crystal	space group	system	theory	remark	result	expt.
ordered Ga0.75Al0.25As	P-4m2	+2% (001) biaxial strain, out-of-plane dimension fixed	PET-OMat-S (machine-learned potential)	-	energy relative to the unstrained structure 7.995 meV/atom; direction-averaged in-plane stress σip (positive for tension) 2.582 GPa	-
BaAlSiH	P3m1	+0.5% (0001) biaxial strain	PET-MAD-S 1.6 (machine-learned potential)	-	energy relative to the unstrained structure 0.403 meV/atom; direction-averaged in-plane stress σip (positive for tension) 0.610 GPa	-
Ag2CuSn	Pmm2	-	GGA-PBE	-	calculated band gap 0.00 eV	-
NbCl2Br2	Cm	under 1.5 GPa pressure	PET-OMat-S+D3(BJ) (machine-learned potential)	-	volume per atom 25.0 Å^3/atom	-
HfNbCrN3	P3m1	under uniaxial strain of +2% in the [0001] direction	WC	-	D(E) averaged from about 0.2 eV below to about 0.2 eV above EF 0.349 states/eV per atom; spin polarization around the Fermi energy -8.27 %; highest spin magnetic moment among all atomic sites 2.127 μ_B	-
rock-salt rubidium hydride	Fm-3m	-	GGA-PBE	-	shear modulus (VRH average) 8.28 GPa; VRH-averaged elastic modulus E 19.80 GPa; C11 24.11 GPa; C12 4.23 GPa; C44 7.32 GPa	-
VAlO3	Pnma	-	GGA-PBEsol	-	E_f -2.57 eV/atom	-
ordered Ge0.5Si2Sn0.5C2	P3m1	-	SevenNet-0 (machine-learned potential)	without LO-TO splitting	highest phonon wavenumber at q = 0 (without LO–TO splitting) 827 cm⁻¹	-
VNbO4	P-421m	non-spin-polarized	rSCAN	doubtful: it includes the strain energy of another functional's geometry	energy relative to the solution obtained from ferromagnetic initial spins 742.0 meV per V atom	-
NaSi2N3	Cmc21	shear strain of +3.38% between the [100] and [001] directions	GGA-PBEsol	-	energy relative to the unstrained structure 3.362 meV/atom; τ_shear 3.004 GPa	-
wurtzite indium phosphide	-	+1.6% [1-100] uniaxial strain, lateral dimensions fixed	GGA-PBE	without LO-TO splitting	highest phonon wavenumber at q = 0 (without LO–TO splitting) 310 cm⁻¹	InP (F-43m): highest zone-centre phonon = 304 cm⁻¹ (at room temperature, by Raman scattering, on a single crystal)
19H-silicon carbide	-	+0.5% (10-10) biaxial strain	GFN1-xTB (tight binding)	doubtful	me* 0.61 m₀	unstrained SiC (phase not stated): electron mass = 0.6 m_e (mean value)